Simulation summary

compound & space group & experimental value & functional & volume [Å³ per atom] \\
\hline
Bi$_8$OsSb$_3$S$_{16}$Br$_4$ & P-1 & - & r²SCANh & 25.4 \\
ScNiRu & Imma & - & r2SCAN & 14.8 \\
Ti$_5$Ga$_4$ & P6$_3$/mcm & volume = 16.21 Å³/atom (diffraction) & r2SCAN & 16.0 \\
chalcopyrite CuGaSe$_2$ & I-42d & volume = 21.76 Å³/atom (293 K, diffraction) & r2SCAN & 21.8 \\